DFT results

compound  space group  method  remark  result  lab value
Ba<sub>5</sub>H<sub>2</sub>S<sub>2</sub>I<sub>4</sub>  Cmcm  r2SCAN  -  computed minimum vertical gap between the valence and conduction bands 2.52 eV  -
yttrium nickelate  P2<sub>1</sub>/c  r²SCAN+U  -  computed minimum vertical gap between the valence and conduction bands 0.53 eV  -
TbCrSe3  Pnma  HSE06  4f levels left out  computed minimum vertical gap between the valence and conduction bands 0.67 eV  -
Br2 Cs2 I4 Pd1  Imm2  HSE06  -  computed minimum vertical gap between the valence and conduction bands 1.33 eV  -
AlCrO<sub>3</sub>  R-3  HSE06  -  computed minimum vertical gap between the valence and conduction bands 5.39 eV  -
HfS2  I41/amd  HSE06  -  computed minimum vertical gap between the valence and conduction bands 1.90 eV  -
PdGeS  Pca21  HSE06  -  computed minimum vertical gap between the valence and conduction bands 0.97 eV  -
La3Ge6N11  P4bm  HSE06  -  computed minimum vertical gap between the valence and conduction bands 4.28 eV  -
Rb<sub>2</sub>HfI<sub>6</sub>  P4/mnc  r²SCAN+rVV10  -  computed minimum vertical gap between the valence and conduction bands 2.52 eV  -
Ba<sub>3</sub>CaTi<sub>4</sub>O<sub>12</sub>  Amm2  HSE06  -  computed minimum vertical gap between the valence and conduction bands 3.46 eV  -
Cs<sub>2</sub>CrSnBr<sub>6</sub>  P4/mmm  HSE06  -  computed minimum vertical gap between the valence and conduction bands 1.29 eV  -
lithium hexafluoroferrate  R3  r²SCANh  -  computed minimum vertical gap between the valence and conduction bands 4.58 eV; mass density 3.25 g cm⁻³  -
NaBaCeSbO6  F-43m  HSE06  -  computed minimum vertical gap between the valence and conduction bands 3.99 eV  -
CsAlO2  Immm  HSE06  -  computed minimum vertical gap between the valence and conduction bands 5.34 eV  -
molybdenum trioxide-II  -  HSE06  -  computed minimum vertical gap between the valence and conduction bands 4.26 eV  MoO3 (orthorhombic alpha-MoO3, Pnma): smallest direct gap = 3.2 eV (nanostructure, diffuse reflectance spectroscopy)
Th2N2Se  P-3m1  HSE06  -  computed minimum vertical gap between the valence and conduction bands 2.47 eV; mass density 9.44 g cm⁻³; energy relative to the most stable decomposition products -312 meV per atom  density = 9.43 g/cm³ (Ce2O2S type, X-ray density, X-ray diffraction)
tetragonal double perovskite Cs<sub>2</sub>AgAuCl<sub>6</sub>  -  HSE06  -  computed minimum vertical gap between the valence and conduction bands 1.07 eV  -
NbO2Br  P4/nmm  HSE06  -  computed minimum vertical gap between the valence and conduction bands 2.48 eV  -
LuSBr  Pbcn  r²SCAN+D4  -  computed minimum vertical gap between the valence and conduction bands 3.16 eV  -
CdAuSeCl  C2/m  HSE06  -  computed minimum vertical gap between the valence and conduction bands 1.75 eV  -
BaGe<sub>2</sub>Se<sub>5</sub>  Fd-3m  HSE06  -  computed minimum vertical gap between the valence and conduction bands 2.36 eV  -
Li<sub>2</sub>CuTaO<sub>4</sub>  C2/c  HSE06  -  computed minimum vertical gap between the valence and conduction bands 3.72 eV  -
YBi<sub>2</sub>O<sub>3</sub>Cl<sub>3</sub>  Pmmn  HSE06  -  computed minimum vertical gap between the valence and conduction bands 4.19 eV  -
CuZnPS<sub>4</sub>  I-4  HSE06  -  computed minimum vertical gap between the valence and conduction bands 3.48 eV; mass density 3.35 g cm⁻³; energy relative to the most stable decomposition products -18 meV per atom  -